Calculated properties

1. ordered Cd₀.₂Hg₀.₈Se [No. 82]: B3PW91 computed lowest direct bandgap 0.324 eV
2. orthorhombic perovskite yttrium orthoscandate, -2% axial strain in the [001] direction: GW (G0W0 from r²SCAN) computed lowest direct bandgap 6.941 eV, optical transition energy (median) 10.90 eV
3. Cu₂ZnSiTe₂Se₂ [No. 42], pressurized to 8 GPa: GW (G0W0 from HSE06) computed lowest direct bandgap 1.304 eV
4. HgCr2O4 [I41/amd], -2% biaxial strain in the (100) plane: HSE06 hybrid DFT computed lowest direct bandgap 3.197 eV, highest spin moment of any atom 2.464 μB, strain energy 7.932 meV atom⁻¹, mean in-plane stress (negative in compression) -5.455 GPa [experimental value: HgCr2O4 (Fd-3m): ordered moment 1.74 μB (for Cr, assuming a single magnetic phase, at a low temperature, by neutron diffraction, on a polycrystal)]
5. Cu₂ZnGeS₂Te₂ [No. 5], +2.4% (001) biaxial strain, out-of-plane dimension fixed: HSEsol+SOC computed lowest direct bandgap 0.805 eV
6. Ba₃Mg₂Cu₂Bi₄ [No. 164], +2% biaxial strain parallel to (0001): B1WC (remark: doubtful: the run may have ended in a false, metastable or unconverged electronic or spin state) computed lowest direct bandgap 0.302 eV
7. C₅H₅NTe₃ [No. 2]: rVV10 computed lowest direct bandgap 0.345 eV
8. SnIBr₂ [No. 12], -3% (001) biaxial strain, out-of-plane dimension fixed: mBEEF computed lowest direct bandgap 2.502 eV